We ran r²SCAN on monoclinic CuMn$_{2}$O$_{4}$ (copper manganite) (space group C2/m, monoclinic) and found that its mean atomic volume is 10.2 A^3/atom. When CuMn2O4 (Fd-3m) is measured, the volume is 10.25 Å³/atom (diffraction). We ran GGA-PBEsol on trigonal B$_{5}$CSc$_{2}$Ti$_{2}$ (space group P$\bar{3}$m1, trigonal) and found that its direction-averaged CLTE (PBEsol, full QHA, T = 300 K) is 5.3 10⁻⁶/K and its fraction of the positive thermal expansion canceled by negative-Grüneisen modes at 300 K (PBEsol) is 0.0 %. When Zr9Ni2P4 (space group P4/mbm) is calculated with r²SCAN, the mean atomic volume is 17.9 A^3/atom. In experiments on Zr9Ni2P4 (P4/mbm), the volume is 17.74 Å³/atom (296 K, diffraction). When tetragonal Co$_{2}$MnZn$_{2}$ (space group P4$_{1}$2$_{1}$2, tetragonal) is calculated with r²SCAN, the crystallographic density D$_{x}$ is 7.97 g/cm3, the cohesive energy E$_{c}$ is 3.22 eV per atom and the electronic DOS g(E$_{F}$) is 0.37 per eV per atom. We ran HSEsol on Rb2SnAs2S6 (space group P-3) and found that its mean atomic volume is 26.3 A^3/atom. When rhombohedral F$_{6}$NaTc (space group R$\bar{3}$, rhombohedral) is calculated with r²SCAN, the shear modulus is 8 GPa and the Young's modulus of elasticity is 19 GPa. When L21 GeRu$_{2}$Ti (temperature: 900, doping: 20) is calculated with r²SCAN with spin-orbit coupling, the transport effective mass of electrons for n = 10²⁰ cm⁻³ at 900 K is 0.98 m0, the (S²σ)_max for electron doping (CRTA, τ = 10 fs, T = 900 K) is 89.5 μW/(cm K²), the best-axis power factor S²σ at optimal electron doping at 900 K for a relaxation time of 10 fs is 89.5 μW/(cm K²), the p-type conductivity mass at 900 K and a doping level of 10²⁰ cm⁻³ is 0.27 m0, the peak thermoelectric power factor (PF) for holes at 900 K with a constant relaxation time of 10 fs is 23.9 μW/(cm K²) and the peak thermoelectric power factor (PF) for holes along the most favourable axis at 900 K with a constant relaxation time of 10 fs is 23.9 μW/(cm K²). When O3-NaO$_{2}$V is calculated with r²SCAN, the crystallographic density D$_{x}$ is 4.26 g/cm3. We ran HSE on monoclinic Cs$_{3}$Bi$_{2}$Br$_{9}$ (cesium bismuth bromide) (space group Cm, monoclinic) and found that its calculated VBM–CBM gap is 3.48 eV. Measurements on Cs3Bi2Br9 (P-3m1) find an optical gap of 2.84 eV (spectroscopic ellipsometry). We ran r²SCAN on tetragonal BiF$_{2}$OTl (space group P4/nmm, tetragonal) and found that its formation energy from the elements is -1.88 eV per atom. We ran r²SCAN on orthorhombic GeO$_{6}$Ta$_{2}$ (space group Pmn2$_{1}$, orthorhombic) and found that its formation energy from the elements is -2.56 eV per atom. We ran GGA-PBE on hexagonal rhenium diboride and found that its shear modulus is 273 GPa and its Young's modulus of elasticity is 646 GPa. As measured, ReB2 (P63/mmc) has a shear modulus of 276 GPa (polycrystal, 300 K, resonant ultrasound spectroscopy) and a Young's modulus of 642 GPa (polycrystal, 300 K, resonant ultrasound spectroscopy).